[DFT (LDA)] trigonal niobium disulfide [P-3m1]: volume per atom = 17.8 Å^3/atom
[PBE+D4] tetragonal Na4SrSe2F2 [P4/mmm]: volume per atom = 27.9 Å^3/atom
[DFT-PBEsol] In4Te2SeS [Fmm2], at 2 GPa: volume per atom = 26.2 Å^3/atom
[GFN1-xTB (tight binding)] trigonal ordered Ge0.875Si0.125 [P3m1], -2.25% [11-20] uniaxial strain: volume per atom = 23.8 Å^3/atom
[vdW-DF-cx] rhombohedral CaSrNF [R3m], (0001) biaxial strain, ε = +1%: volume per atom = 17.2 Å^3/atom
[DFT-PBEsol] rhombohedral ordered In1.5Ga0.5O3 [R3], (0001) biaxial strain, ε = -0.75%: volume per atom = 11.8 Å^3/atom
[MACE-MPA-0 (machine-learned potential)] LiNi3Cu3Sn [Amm2]: volume per atom = 12.7 Å^3/atom
[DFT-PBEsol] monoclinic In2B2P3As [Pm]: volume per atom = 18.3 Å^3/atom
[PET-OMAD-S (machine-learned potential)] GeSiO4 [Cmmm], +0.5% biaxial strain in the (100) plane: volume per atom = 8.7 Å^3/atom
[DFT-r2SCAN] trigonal InAl2N3 [P3m1]: volume per atom = 12.1 Å^3/atom
[SCAN] rock-salt TiN [Fm-3m]: volume per atom = 9.5 Å^3/atom [measured: volume 9.49 Å³/atom (diffraction)]
[DFT-PBE] orthorhombic WMo2Si6 [C222], (010) biaxial strain, ε = -0.75%: volume per atom = 13.4 Å^3/atom
[PBE+U] monoclinic LiCrGe3O8 [Pc]: volume per atom = 13.5 Å^3/atom
[DFT-PBEsol] tetragonal TiNbO4 [P-4m2]: volume per atom = 10.1 Å^3/atom
[MACE-MPA-0 (machine-learned potential)] tetragonal MnAu2 [I4/mmm], (001) biaxial strain, ε = -3%: volume per atom = 16.9 Å^3/atom
[PET-MAD-S 1.6+D3(BJ) (machine-learned potential)] SnGeS3Se [P3m1]: volume per atom = 22.1 Å^3/atom
[r2SCAN+rVV10] cubic strontium zinc tungstate [Fm-3m]: volume per atom = 12.5 Å^3/atom [measured: volume 12.59 Å³/atom (diffraction)]
[MACE-MPA-0 (machine-learned potential)] SnSiGeO6 [P1], +0.8% biaxial strain in the (010) plane: volume per atom = 15.4 Å^3/atom
[PET-OMat-S (machine-learned potential)] ZrTiMoC [P-6m2]: volume per atom = 15.0 Å^3/atom
[rigid-ion Morse (force field)] orthorhombic TiSi2O6 [C222], under 4 GPa: volume per atom = 15.0 Å^3/atom
[DFT-PBEsol] monoclinic MnFePd3Co3 [P2/m], (010) biaxial strain, ε = +1.5%: volume per atom = 12.7 Å^3/atom
[DFT-PBEsol] rhombohedral LiSbTe2 [R-3m]: volume per atom = 27.3 Å^3/atom
[rev-vdW-DF2] trigonal Ge2As2Te5 [P-3m1], (0001) biaxial strain, ε = +1.6%: volume per atom = 28.0 Å^3/atom
[DFT-PBEsol] tetragonal tungsten trioxide [P4/nmm]: volume per atom = 13.9 Å^3/atom [measured: volume 13.83 Å³/atom (diffraction)]